First-principles data

We ran MACE-MPA-0 (machine-learned potential) on the cobalt sulfide Co<sub>3</sub>S<sub>4</sub> (Fd-3m) (under biaxial strain of +1.5% in the (001) plane) and found that its volume is 15 Å³/atom. Experiment gives unstrained Co3S4 (Fd-3m) a volume of 14.91 Å³/atom (diffraction).
We ran DFT-PBEsol on the barium bismuth niobium oxide Ba<sub>2</sub>BiNbO<sub>6</sub> (P4/mmm) and found that its volume is 16 Å³/atom.
We ran DFT-PBEsol on the niobium cobalt germanide NbCo<sub>2</sub>Ge (Fm-3m) (external pressure of 8 GPa) and found that its volume is 12 Å³/atom.
We ran DFT-PBE on Na<sub>2</sub>CO<sub>3</sub> (C2/m) (under biaxial strain of +2.4% in the (001) plane) and found that its volume is 12 Å³/atom. Experiment gives unstrained Na2CO3 (C2/m) a volume of 11.39 Å³/atom (110 K, diffraction).
When the cadmium sulfide CdS (P3m1) (under biaxial strain of +1.5% in the (0001) plane) is calculated with DFT-PBEsol, the volume is 25 Å³/atom. When unstrained CdS (F-43m) is measured, the volume is 24.81 Å³/atom (diffraction).
We ran DFT-PBEsol on ZrHfSiO<sub>6</sub> (P2) and found that its volume is 21 Å³/atom.
We ran DFT-PBEsol on the Co-Pd compound CoPd (P4/mmm) and found that its volume is 13 Å³/atom.
When the tantalum arsenide TaAs (I4<sub>1</sub>md) (under biaxial strain of +0.5% in the (001) plane) is calculated with DFT-PBE, the volume is 18 Å³/atom.
When GeSi<sub>5</sub>N<sub>8</sub> (Pm) (under biaxial strain of -2% in the (010) plane) is calculated with PET-OMAD-S (machine-learned potential), the volume is 10 Å³/atom.
We ran SevenNet-0 (machine-learned potential) on CaMg2Bi2 (P-3m1) and found that its volume is 31 Å³/atom. Experiment gives it a volume of 29.76 Å³/atom (diffraction).
When MnRhCuSn (F-43m) (at 15 GPa) is calculated with DFT-PBEsol, the volume is 14 Å³/atom.
When CaMgF4 (P4/mmm) (-2% biaxial strain in the (100) plane) is calculated with DFT-PBE, the volume is 12 Å³/atom.
We ran DFT (LDA) on B1 HfN and found that its volume is 11 Å³/atom. Measurements on HfN (Fm-3m) find a volume of 11.53 Å³/atom (diffraction).
We ran PET-OMat-S (machine-learned potential) on SiC (R-3m) and found that its volume is 11 Å³/atom. As measured, SiC (R3m) has a volume of 10.35 Å³/atom (diffraction).
When SiO<sub>2</sub> (C2/c) (-1.6% uniaxial deformation along [001]) is calculated with DFT-PBEsol, the volume is 15 Å³/atom. Experiment gives unstrained SiO2 (C2/c) a volume of 17.22 Å³/atom (diffraction).
We ran SevenNet-0 (machine-learned potential) on Cu<sub>2</sub>SSe (P-6m2) (external pressure of 12 GPa) and found that its volume is 17 Å³/atom.